Simulation summary

According to DD-r2SCANH with spin-orbit coupling, Ba2ZnS3 (space group Pnma) has a theoretical band gap of 3.52 eV. Measurements on Ba2ZnS3 (Pnma) find a band gap of 3.18 eV (powder, optical absorption spectrum).

According to a hybrid's calculation of manganese's light (HSE06 ΔSCF on r2SCAN+U's structure, scaled to measurement), Mg2Ge3O8 (space group C2/m) has an energy of Mn²⁺'s emission of 1.776 eV.